Simulation summary

When ZnS (P63mc) is measured, the electron mass is 0.28 m_e (experimental value quoted from Madelung's 1992 compilation). GGA-PBE gives wurtzite zinc sulfide a conduction-band effective mass of 0.17 m₀.
In experiments on GaP0.25As0.75 (alloy, F-43m), the electron mass is 0.15 m_e (5.7e+18 carriers per cm³, 300 K, n-type, reflectivity and Faraday rotation). PBEsol+SOC predicts that Ga4PAs3 (Amm2) has a conduction-band effective mass of 0.05 m₀.
GGA-PBEsol predicts that ordered ZnSe0.6Te0.4 (Imm2) (uniaxial strain ∥ [001]: +1%) has a conduction-band effective mass of 0.08 m₀.
GGA-PBEsol predicts that ordered CuIn0.5Al0.5O2 (C2/m) (uniaxial strain ∥ [100]: -0.5%) has a conduction-band effective mass of 0.54 m₀.